Computed values

Calculations on Co2 Y1 in I4$_{1}$/amd with r2SCAN meta-GGA yield a volume per atom of 17.4 Å³/atom. In the lab, Co2 Y1 (Fd-3m) shows a volume of 15.65 Å³/atom (diffraction). With r²SCAN+rVV10, we obtain for Cr1 Cs8 F1 N9 O5 in P1 a volume per atom of 23.5 Å³/atom.